DFT results

DFT (PBEsol) run on Sc4Al3N7 (Immm) finished: formation energy = -1.71 eV per atom
SevenNet-0 (machine-learned potential) run on NbAs (I41md, no. 109) finished: elastic constant C44 = 37.77 GPa, Poisson's ratio (Hill average) = 0.354, longitudinal speed of sound in a polycrystal = 5.146 km/s, transverse speed of sound in a polycrystal = 2.448 km/s, elastic Debye temperature = 312.9 K; vs measured: Debye temperature = 450 K (Weyl semimetal phase, single crystal, calorimetric, thermal relaxation calorimetry)
GW (G₀W₀@PBE) run on GaAlO3 (R3c, no. 161), ε_biax = -3% in the (0001) plane finished: computed band gap = 6.25 eV; vs measured: GaAlO3 (alloy, R-3c): band gap = 6.45 eV (film, XPS energy-loss onset)
DFT (PBEsol) run on Ta2MoLi (Fm-3m, no. 225), keeping the Ta2MoZn lattice finished: mean distance to the nearest neighbour = 2.755 Å, mean distance from the Li site to its 8 nearest neighbours = 2.755 Å
DFT (PBEsol) run on Ti4InAlC2 (P-6m2), -1.5% biaxial strain in the (0001) plane finished: lattice constant a = 3.029 Å, lattice constant c = 13.93 Å, density = 5.362 g/cm³, mean distance to the nearest neighbour = 2.293 Å, shortest distance from C to its first shell of neighbours = 2.076 Å, longest distance from C to its first shell of neighbours = 2.091 Å
DFT (PBE) run on K2Hg3Ge2Se8 (C2, no. 5) finished: electron effective mass = 0.31 electron masses
PBE+D3(BJ) run on NiAs-type BaO (P63/mmc, no. 194) finished: volume = 20.5 Å³ per atom
PBE+D3(BJ) run on As2Se3 (C2/m, no. 12), ε_biax = -1% in the (100) plane finished: energy relative to the unstrained cell = 1.505 meV/atom, mean in-plane stress, positive in tension = -1.074 GPa
rev-vdW-DF2 run on SrCaTi2O6 (I4mm, no. 107) finished: computed band gap = 1.92 eV
rSCAN run on Cr2F5 (C2/c, no. 15), uniaxial strain ∥ [010]: -2.25% finished: largest spin moment on one atom = 3.473 μB; vs measured: unstrained Cr2F5 (C2/c): ordered moment = 3.59 μB (for Cr, 2 K, neutron powder diffraction)
PET-MAD-S 1.6 (machine-learned potential) run on HfCoNiSi2 (I-4m2, no. 119) finished: volume = 13.2 Å³ per atom
vdW-DF-cx run on CsNbO3 (Pm-3m) finished: formation energy = -2.61 eV per atom
AM05 run on CeAg2Ge2 (I4/mmm, no. 139) finished: largest spin moment on one atom = 0.709 μB; vs measured: ordered moment = 1.23 μB (for Ce, roughly, in an amplitude-modulated spin-density wave, at 1.5 K, by neutron diffraction, on a single crystal)
revPBE run on Ta2VN3 (Immm, no. 71) finished: magnetic moment = 0.22 μB per atom
AM05 run on Ga2NP (P3m1, no. 156) finished: volume = 15.5 Å³ per atom
HSE06@PBE run on Sn2Ge2Se3Te (Pm, no. 6) finished: computed smallest direct gap = 0.945 eV
DFT (PBE) run on BaAl2TiO6 (R32, no. 155), under an applied pressure of 4.5 GPa (remark: doubtful) finished: hole mass (harmonic mean over directions) = 0.975 m_e
DFT-LDA run on demicheleite-(Cl) (BiSCl), uniaxial strain ∥ [010]: -1.5% finished: hole mass (harmonic mean over directions) = 0.537 m_e, energy relative to the unstrained cell = 0.917 meV/atom, uniaxial stress, positive in tension = -0.819 GPa
DFT (PBE) run on Rb4VS4 (P-43m, no. 215), +2% equibiaxial strain in (110), other strain components zero finished: mean distance to the nearest neighbour = 2.739 Å, shortest distance from V to its first shell of neighbours = 2.253 Å, longest distance from V to its first shell of neighbours = 2.253 Å
r2SCAN meta-GGA run on Mn2FeCo (Immm, no. 71) finished: density of states within about 0.2 eV of the Fermi level = 0.756 states/eV per atom, mean Fermi velocity = 3.317 10⁵ m/s, spin polarisation near the Fermi level = -34.12 %, largest spin moment on one atom = 3.192 μB
PBE+D3(BJ) run on NaCuZnO2 (I4mm, no. 107), under an applied pressure of 7.5 GPa finished: density of states within about 0.2 eV of the Fermi level = 0.149 states/eV per atom
DFT (PBEsol) run on Cs2SnGeBr6 (P4/mmm, no. 123) finished: volume = 35.7 Å³ per atom
r2SCAN+rVV10 run on Ge2C3 (R3m), -2.25% biaxial strain in the (0001) plane, other dimensions held finished: density of states within about 0.2 eV of the Fermi level = 0.114 states/eV per atom, energy relative to the unstrained cell = 15.92 meV/atom, mean in-plane stress, positive in tension = -10.40 GPa
DFT-LDA run on Mn4Ni3Pd (Im-3m, no. 229), under an applied pressure of 8 GPa finished: volume = 11.2 Å³ per atom